| Crystal | Space group | System | Method | Average volume per atom [Å³/atom] | experiment |
|---|---|---|---|---|---|
| purple plague (AuAl2) | Fm-3m, #225 | -1% biaxial strain in the (001) plane | AM05 | 18 | unstrained AuAl2 (Fm-3m): volume 18.00 Å³/atom (diffraction) |